Computed values

1. SiGe(11-20) surface (#166), 5.9 Å film, hydrogen-capped: PBE IP 4.76 eV
2. HgCdSTe(11-20) surface (#156), 4.4 Å film: SCAN IP 5.78 eV
3. rutile tin(IV) oxide(001) surface, 9.6 Å film: PBEsol IP 6.59 eV [expt.: SnO2 (P42/mnm): ionisation energy = 8.6 eV]
4. thortveitite-type magnesium diarsenate(110) surface, 10.3 Å film: PBE IP 7.64 eV
5. Sb4Se3Te3 (C2/m), (010) surface, 8.3 Å film: PBEsol IP 4.82 eV
6. In2GaP3(010) surface (#44), 12.1 Å film: HSE06@PBE IP 5.46 eV
7. Cd2AsCl (P3m1), (11-20) surface, 9.0 Å film: PBE+D3(BJ) IP 5.12 eV
8. α-GeSe (Pnma), sheet, 2 layers: r2SCAN+rVV10 IP 4.70 eV [expt.: GeSe (orthorhombic (GeS-type, Pnma)): ionisation energy = 5.47 eV (photoemission)]